Calculated properties

DFT (PBE) predicts that O₆PbSnZr₂ [P4/mmm, tetragonal] has a volume of 14.6 Å³/atom.
DFT (PBEsol) gives ordered Zr₀.₅Ti₀.₅O₂ [Pmn2₁, orthorhombic] (-2% equibiaxial strain in (001)) a volume of 18.4 Å³/atom.
DFT (PBEsol) predicts that SrAsNO2 [P4/mmm] has a volume of 11.5 Å³/atom.
MACE-MPA-0 (machine-learned potential) predicts that Ba₂O₆PbSn [P4/mmm, tetragonal] has a volume of 15.6 Å³/atom.
DFT (PBE) predicts that zirconium silicon selenide [P4/nmm, tetragonal] has a volume of 18.9 Å³/atom. Measurements on ZrSiSe (P4/nmm) find a volume of 18.30 Å³/atom (diffraction).
DFT (PBEsol) gives zirconium(IV) carbide [P6₃/mmc, hexagonal] (starting model isostructural with NiAs) a volume of 13.4 Å³/atom. In experiments on ZrC (Fm-3m), the volume is 12.98 Å³/atom (298 K, diffraction).
DFT (PBE) gives CoF₄Mn [Cmm2, orthorhombic] (+0.8% [010] uniaxial strain) a volume of 12.8 Å³/atom.
DFT (PBEsol) predicts that In2PSb [R3m] (-0.75% uniaxial strain along [0001]) has a volume of 29.5 Å³/atom.
MACE-MPA-0 (machine-learned potential) predicts that GePd₃SnZn₃ [Pm, monoclinic] has a volume of 16.0 Å³/atom.
SevenNet-l3i5 (machine-learned potential) gives AuGeLa [P6₃mc, hexagonal] a volume of 24.2 Å³/atom. Measurements on it find a volume of 23.45 Å³/atom (diffraction).
DFT (r2SCAN) gives AgCNS [P6₃mc, hexagonal] a volume of 22.6 Å³/atom. In experiments on AgCNS (C2/c), the volume is 17.71 Å³/atom (diffraction).
rVV10 predicts that AlHSiSr [P3m1, trigonal] has a volume of 19.3 Å³/atom.
MACE-MPA-0 (machine-learned potential) gives CsI₆RbZr [F-43m, cubic] a volume of 47.4 Å³/atom.
MACE-MPA-0 (machine-learned potential) gives InCuO [Cmme] a volume of 17.7 Å³/atom.
PET-MAD-S 1.6+D3(BJ) (machine-learned potential) gives BiSbSeTe2 [R3m] (-2.4% uniaxial strain along [0001]) a volume of 31.3 Å³/atom.
DFT (PBEsol) gives BiLi₂NbO₆ [R3, rhombohedral] a volume of 11.9 Å³/atom.